Simulation summary

PBEsol gives ZrTiV2O8 (C222) (-1% uniaxial strain along [100]) a D(E) averaged from about 0.4 eV below to about 0.4 eV above E_F of 0.424 states/eV per atom, a spin polarization P close to the Fermi level of 88.71 %, a largest local magnetic moment (spin contribution) of 0.951 μB, an elastic strain energy of 0.614 meV/atom and a uniaxial stress (+ tensile, − compressive) of -1.567 GPa. PBE gives La2YLuO6 (Pm, monoclinic) (ε_biax = +1.6% in the (100) plane, all other strains zero) a computed band gap of 3.9 eV. PBEsol gives NiAg3In8 (C2, monoclinic) ([001] axis strained uniaxially by -0.5%) an elastic strain energy of 0.112 meV/atom and a uniaxial stress (+ tensile, − compressive) of -0.207 GPa. non-SCC DFTB (tight binding) gives SiO2 (P6522, hexagonal) ([0001] axis strained uniaxially by -0.75%) a volume of 17 Å³/atom. In the lab, unstrained SiO2 (P3221) shows a volume of 12.55 Å³/atom (diffraction). SevenNet-0 (machine-learned potential) gives TaCoW2 (F-43m) (+3% biaxial strain in the (001) plane) (remark: not the ground state) an elastic strain energy of 11.91 meV/atom and a mean in-plane stress (negative in compression) of 4.054 GPa. PBEsol predicts that Cs2AlGaS4 (C2) has a volume of 30 Å³/atom. HSE06@PBE gives Mg5ZnO6 (R3, rhombohedral) a computed E_g^dir of 4.462 eV. PBEsol gives AgGaS2 (I-42d, tetragonal) (lattice fixed to that of AgGaSe2) a mean distance to the closest neighbouring atom of 2.452 Å and a mean distance between the sulfur site and the 4 closest atoms of 2.519 Å.